Crystal & Symmetry & System & experimental value & Theory & Remark & Result \\
\hline
In$_2$GaP$_2$As & #156 & - & - & r²SCAN & - & lattice constant a 4.116 Å; unit-cell edge length c 10.14 Å; density 4.871 g/cm3; mean NN distance 2.497 Å \\
GaAlN2 & Pmc21 & -1% biaxial strain in the (001) plane & - & DD-RSH-CAM & - & theoretical E$_g$ 5.07 eV \\
K$_2$SnH$_6$ & #164 & - & - & r²SCAN & - & formation energy per atom -0.06 eV per atom \\
Mo$_3$Ag$_2$Cu$_3$ & #38 & at the lattice parameters of Mo$_3$Rh$_2$Cu$_3$ & - & GGA-PBEsol & - & mean NN distance 2.575 Å; mean Ag-site bond distance (CN = 12) 2.696 Å \\
LaZrCo2Pb2 & P-3m1 & - & - & r²SCAN & - & density 9.658 g/cm3; mean NN distance 2.762 Å; lattice constant a 4.403 Å; unit-cell edge length c 7.807 Å; mean Pb-site bond distance (CN = 4) 2.724 Å \\
SrRhGa & P4/nmm & - & - & GGA-PBEsol & - & bulk modulus K 41 GPa \\
Ag2ZnGeS4 & I-42m & - & Ag2ZnGeS4 (phase not stated): formation enthalpy = -449.2 kJ/mol (298.15 K, from equilibrium with GeS, GeS2 and ZnS, extrapolated from about 500 K, EMF of galvanic cells) & optPBE-vdW & - & formation energy per atom -0.45 eV per atom \\
omega-Nb & P6/mmm & - & Nb (Im-3m): volume = 17.98 Å³/atom (diffraction) & HSE03 & - & average volume per atom 18.2 Å³/atom \\
Sn$_3$PbGe$_2$Si$_2$ & #5 & - & - & PET-OMAD-S (machine-learned potential) & - & formation energy per atom 0.13 eV per atom \\
PtNiAgAl3 & P4mm & - & - & PBEsol+DMFT & - & largest long-lived d-shell local moment in the paramagnetic state 0.029 Bohr magnetons; maximum short-time (τ = 0) d-shell moment 0.910 Bohr magnetons; mass enhancement m*/m 1.042 \\
CsRb$_3$Ca$_4$As$_2$Sb$_2$ & #107 & - & - & r2SCAN+SOC & - & electron effective mass m* 0.26 m₀ \\
Zn$_3$MoO$_6$ & #146 & +2% (0001) biaxial strain & - & GGA-PBEsol & - & elastic strain energy 4.726 meV/atom \\
ScHfSnN & #186 & - & - & WC & doubtful: it includes the strain energy of another functional's geometry & formation energy per atom -1.31 eV per atom \\
MoNi$_3$ & #59 & - & - & PBEsol+DMFT & - & largest long-lived d-shell local moment in the paramagnetic state 0.155 Bohr magnetons; maximum short-time (τ = 0) d-shell moment 1.789 Bohr magnetons; mass enhancement m*/m 1.336 \\
K$_2$GeClBr$_3$ & #71 & - & - & HSE06 & without LO-TO splitting & top zone-centre optical mode 130 cm^-1 \\
FrK$_2$F$_3$ & #164 & - & - & r²SCAN & - & electron effective mass m* 0.41 m₀ \\
TaIr$_3$ & #194 & - & - & HSE06 & - & density of states N(E) averaged over approximately E$_F$ ± 0.2 eV 0.259 states/eV per atom \\
LiSrTlCl$_6$ & #149 & - & - & GGA-PBEsol & - & formation energy per atom -1.54 eV per atom \\
scandium arsenate & #88 & - & - & r²SCAN & - & average volume per atom 10.3 Å³/atom \\
SrNb$_2$Se$_6$ & #12 & - & - & r²SCAN & - & formation energy per atom -1.04 eV per atom \\
CrO & P42/mmc & - & - & LDA+U & not the ground state; doubtful; without LO-TO splitting & top zone-centre optical mode 637 cm^-1 \\
Ir4Ni & R-3m & -2% biaxial strain in the (0001) plane & - & r²SCAN & - & average volume per atom 13.2 Å³/atom \\
Zr3Ag3Cu2 & P-62m & - & - & r²SCAN & - & elastic stiffness constant C$_{33}$ 126.4 GPa; elastic stiffness constant C$_{44}$ 36.34 GPa; Hill-averaged Poisson ratio 0.371; polycrystalline longitudinal elastic wave velocity v$_l$ 4.404 km/s; S-wave velocity of the polycrystalline material 1.991 km/s; Θ$_D$ (elastic) 254.1 K \\
YScN$_2$ & #59 & - & - & N12 & - & minimum optical phonon frequency ω$_{min}$ at the Γ point (imaginary modes negative) 105.9 cm^-1 \\